DFT results

| Formula | Symmetry | System | Functional | Remark | Ionization potential [eV] | expt. |
|---|---|---|---|---|---|---|
| α-copper indium diselenide | - | (110) slab, t_film = 4.1 Å | DFT-r2SCAN | - | 5.5 | CuInSe2 (I-42d): ionisation energy = 5.65 eV (single crystal, (011) face, photoelectron spectroscopy) |
| ordered W0.5Mo0.5O3 | Pmn21 | 2D form, 1-layer slab | HSE06@PBE | doubtful | 9.3 | - |
| akimotoite (magnesium metasilicate) | R-3 | (11-20) slab, t_film = 9.4 Å | PBE+D3 | - | 6.7 | - |
| Pb3GeI8 | - | sheet | DFT-HSE06 | - | 6.7 | - |
| HInO2 | Pmn21 | (100) slab, t_film = 8.2 Å | HSE06@PBE | - | 7.5 | - |
| CdI2-type magnesium iodide | - | 2D form, 1-layer slab | DFT-r2SCAN | - | 6.7 | - |
| HfZrSe4 | P2/c | sheet, 1 layer | rSCAN | - | 6.0 | - |
| zinc germanium nitride (ZnGeN2) | R3m | (11-20) slab, t_film = 6.4 Å | DFT-HSE06 | - | 6.4 | - |
| aluminum nitride (AlN) | - | (11-20) slab, t_film = 7.8 Å | HSE03 | - | 6.3 | AlN (P63mc): ionisation energy = 9.5 eV (air-exposed epitaxial film, unchanged after sputter and anneal, synchrotron ARUPS) |
| WMoSTe3 | Cm | sheet, 2 layers | HSE06@PBE | doubtful | 5.2 | - |
| InSc2BN4 | Cm | (010) surface, 5.2 Å film | DFT-PBE | doubtful: the cells may differ in a second way, such as a distortion that only some of them made, so their differences needn't come from the stated change | 3.9 | - |
| ordered PtS0.5Se1.5 | Pm | 2D form, 1-layer slab | DFT (LDA) | doubtful | 5.9 | - |
| ordered Cd0.5Mg0.5Te | P3m1 | (11-20) slab, t_film = 11.4 Å | DFT (LDA) | - | 5.7 | - |
| ordered In0.2Al0.8Sb | R3m | (11-20) slab, t_film = 6.7 Å | DFT-r2SCAN | - | 5.1 | - |
| Sb4S3Te3 | Cm | sheet, 1 layer | PBE+D3(BJ) | doubtful | 4.9 | - |
| ZrSeS | - | 2D form | HSEsol | doubtful | 6.3 | - |
| argutite (germanium dioxide) | - | (100) slab, t_film = 4.4 Å | PBE+D3(BJ) | - | 8.6 | - |
| Ba2AgSb | Fm-3m | (110) slab, t_film = 8.9 Å | DFT-PBE | - | 2.9 | - |
| LiNbO3 | - | (10-11) film, about 9 Å thick | HSE06@PBE | - | 8.5 | - |
| scacchite (MnCl2) | R-3m | sheet, 3 layers | HSEsol | not the ground state | 7.8 | - |
| NaKCl2 | R-3m | (11-20) surface, 10.6 Å film | HSE06@PBE | - | 7.0 | - |
| LiBeAs | P4/nmm | (100) slab, t_film = 11.2 Å | DFT-HSE06 | - | 4.5 | - |
| ordered Hf0.5Zr0.5O2 | P21 | (001) slab, t_film = 10.5 Å | HSE06@PBE | - | 5.0 | - |
| In2AlN3 | Imm2 | (010) slab, t_film = 10.2 Å | HSE06@PBE | - | 5.9 | - |
| MgCdZnO3 | Imm2 | (100) surface, 8.3 Å film | DFT-PBEsol | - | 5.5 | - |
| tantalum pentoxide (Ta2O5) | Cmmm | (010) slab, t_film = 6.5 Å | DFT-PBEsol | - | 5.7 | - |
| ordered Hf0.5Ti0.5O2 | Pmn21 | (100) slab, t_film = 7.8 Å | TPSS | - | 7.4 | - |
| lithium thiogallate (LiGaS2) | P-3m1 | (10-10) slab, t_film = 9.2 Å | PBE+D3(BJ) | - | 6.2 | - |
| gamma-gallium selenide | - | 2D form, 2 ML | rVV10 | - | 5.6 | GaSe (phase not stated): ionisation energy = 5.4 eV |
| wurtzite AlAs | P63mc | (10-10) surface, 10.4 Å film | PBEsol+D3(BJ) | - | 5.3 | AlAs (F-43m): ionisation energy = 6 eV |
| ordered In0.5Ga0.5Se | R3m | 2D form, 1-layer slab | DFT-r2SCAN | doubtful | 6.4 | - |
| CaC2-type barium peroxide | - | (001) slab, t_film = 3.5 Å | DFT-PBE | - | 4.2 | - |